Compound & Symmetry & Case & Method & Result & measured \\
\hline
cubic Mg-Ta-Ir compound MgTaIr₂ & #225 & - & PET-OMat-S (machine-learned potential) & formation energy per atom -0.54 eV per atom & - \\
monoclinic Cu₂SiS₃ & #9 & - & LDA & calculated bandgap energy 1.18 eV & band gap = 2.56 eV (powder) \\
monoclinic C₃H₆CrN₂O₆ & #11 & under 2 GPa & rVV10 & volume per atom 9.4 Å3/atom & - \\
triclinic lanthanum yttrium scandium oxide (LaY₅Sc₂O₁₂) & #1 & under 9 GPa & HSE06 & calculated minimum direct band gap 6.337 eV; median energy of optical excitations 10.85 eV & - \\